Simulation summary

With DFT-r2SCAN, we obtain for monoclinic Ge2 K3 Ni6 P4 (Cm) a volume of 19.7 Å³ per atom.
Calculations on hexagonal Hg1 Pr1 Te3 Tl1 (P63mc) with r2SCAN+rVV10 yield a volume of 35.9 Å³ per atom.
With r2SCAN+rVV10, we obtain for scheelite-type RbReO4 a volume of 18.1 Å³ per atom.
Calculations on SrLa2H8 (I4/mmm) with DFT-HSE06 yield a volume of 12.1 Å³ per atom.
With r2SCAN+U, we obtain for orthorhombic Mn1 O5 V2 (Cmcm) a volume of 11.4 Å³ per atom.
With DFT-r2SCAN, we obtain for hexagonal Ag1 K1 S1 (P63/mmc) a volume of 24.8 Å³ per atom.
With DFT-r2SCAN, we obtain for hexagonal Ba3 Ni1 S5 (P63/m) a volume of 25.3 Å³ per atom.
With DFT-r2SCAN, we obtain for triclinic F2 Mn1 Na2 O4 S1 (P-1) a volume of 12.1 Å³ per atom.
Calculations on rhombohedral F6 K1 Sb1 (R-3) with PBE0 yield a volume of 16.4 Å³ per atom.
Calculations on tetragonal Li2 O7 Tc2 Th1 (I4/mmm) with DFT-r2SCAN yield a volume of 11.7 Å³ per atom.
Calculations on hexagonal Cd1 Si1 Yb1 (P63/mmc) with DFT-r2SCAN yield a volume of 21.8 Å³ per atom.
With r2SCANh, we obtain for orthorhombic Co1 F3 (C2221) a volume of 11.2 Å³ per atom. Experiment gives Co1 F3 (R-3c) a volume of 12.09 Å³/atom (diffraction).
Calculations on triclinic Al1 Bi2 Cl5 S2 (P-1) with DFT-PBE yield a volume of 34.3 Å³ per atom.
Calculations on tetragonal Bi2 Ca1 Cs2 Sr1 (P-4m2) with DFT-PBE yield a volume of 48.9 Å³ per atom.
Calculations on Li4OBr2 (I4/mmm) with DFT-PBE yield a volume of 15.4 Å³ per atom.
Calculations on orthorhombic As1 K1 Mn4 Se3 (Amm2) with r2SCAN+rVV10 yield a volume of 26.3 Å³ per atom.
With DFT-HSE06, we obtain for tetragonal As1 K1 Mg1 (P4/nmm) a volume of 26.9 Å³ per atom.
Calculations on trigonal Pt2 Sc1 Sn2 (P-3m1) with DFT-r2SCAN yield a volume of 20.9 Å³ per atom.
With DFT-PBE, we obtain for sulfamide (O2N2H4S) a volume of 10.8 Å³ per atom.
With r2SCAN+U, we obtain for cubic Bi1 Fe1 O6 Ra2 (Fm-3m) a volume of 14.7 Å³ per atom.
Calculations on orthorhombic B4 Os2 Pa2 Ru3 (Fmmm) with DFT-r2SCAN yield a volume of 13.7 Å³ per atom.
Calculations on trigonal Bi1 I1 Se1 (P3m1) with HSE06+D3 yield a volume of 32.4 Å³ per atom. As measured, Bi1 I1 Se1 (Pnma) has a volume of 32.34 Å³/atom (293 K, diffraction).
Calculations on zincblende MnTe with r2SCAN+rVV10 yield a volume of 30.9 Å³ per atom. In the lab, MnTe (P63/mmc) shows a volume of 25.20 Å³/atom (diffraction).
With DFT-PBE, we obtain for orthorhombic O3 Ti1 Tl2 (Cmcm) a volume of 21.0 Å³ per atom.